LiGeBiSe₃ (Pm)
functional: PBEsol
calculated energy gap: 0.00 eV

RbNa2P (Pmmn)
functional: SCAN+rVV10
m_e*: 0.15 m0

Sb₃Te₄ (R3̄m)
functional: r2SCAN+D3(BJ)
V/N: 31.9 Å³/atom

Au₄Pd₃Ta₂ (C2/m)
functional: HSE06
V/N: 16.3 Å³/atom

SnCdBr₆ (R3̄), at the lattice parameters of CdOsBr₆
functional: PBEsol
onset energy of strong light absorption (abs. coeff. 10/μm): 1.901 eV
R at 589 nm: 24.82 %
n at 589 nm: 2.808
imaginary refractive index (589 nm): 0.663
n at 193 nm: 2.156
imaginary refractive index (193 nm): 1.503

Nb₃Ta₂ (I4/mmm), at the lattice parameters of Ta₂Mo₃
functional: PBEsol
bulk elastic modulus: 261 GPa

As₂SSe₂ (R3̄m), uniaxial [112̄0] strain of +2.4%
functional: LAK
calculated minimum vertical band gap: 0.697 eV

Ge₂TeSe₆ (P3̄1m)
functional: HSE06+D3(BJ)
remark: doubtful
calculated minimum vertical band gap: 1.038 eV

Pt₅Mo₃ (Cmmm)
functional: r²SCAN
ΔE_f: -0.22 eV/atom

Li2PbI4 (Imma)
functional: HSE06
m_e*: 0.20 m0

CO2 (Pa-3), at 4 GPa
functional: HSE06+D3
remark: doubtful
hole eff. mass (directional harmonic avg.): 3.313 m0

C₄H₉N₇ (P2₁/m), at p = 4 GPa
functional: rVV10
remark: doubtful
hole eff. mass (directional harmonic avg.): 6.120 m0

NaKRbSb (P6̄m2)
functional: PBEsol
remark: without LO-TO splitting
highest optical phonon frequency at Γ: 147 cm^-1

TaVSiC₃ (P3m1), uniaxial [11̄00] strain of +1%
functional: HSE06
calculated energy gap: 0.00 eV

AgLuBaS₃ (Cmcm), (001) plane strained biaxially by -1%
functional: r²SCAN
V/N: 23.4 Å³/atom

V₂WCN₂ (I4/mmm)
functional: HSE06
ΔE_f: -0.50 eV/atom

WV₈ (I4/mmm)
functional: PBEsol
V/N: 13.2 Å³/atom

Ni₅Co₇ (Pmm2), uniaxial [001] strain of +1%
functional: HSE06
remark: doubtful: the cell isn't fully relaxed
N(E) within ~0.4 eV of E_F: 0.316 states/eV per atom
spin polarization P close to the Fermi level: -29.46 %
largest on-site spin moment: 2.261 μ_B
elastic strain energy: -23.15 meV/atom
σ_uniaxial (tensile > 0): -0.554 GPa

dimorphite (tetraarsenic trisulfide), at p = 0.5 GPa
functional: rev-vdW-DF2
V/N: 24.7 Å³/atom
measured: As4S3 (Pnma) at ambient pressure: volume = 26.08 Å³/atom (diffraction)

Cs2LiRhF6 (P-3m1)
functional: PET-MAD-S 1.6 (machine-learned potential)
lowest ω_opt(Γ) (< 0 if imaginary): 43.46 cm^-1

zinc telluride (P6₄22), at p = 4 GPa
functional: r²SCAN
m_e*: 0.24 m0
measured: ZnTe (F-43m) at ambient pressure: electron mass = 0.13 m_e

Re₂U (Cmcm)
functional: HSE06
N(E) within ~0.4 eV of E_F: 0.957 states/eV per atom

MgGeO₂ (I4mm)
functional: r2SCAN+D3(BJ)
lowest ω_opt(Γ) (< 0 if imaginary): 157.3 cm^-1

GeTiO₃ (P4mm), at p = 16 GPa
functional: HSEsol
calculated energy gap: 2.48 eV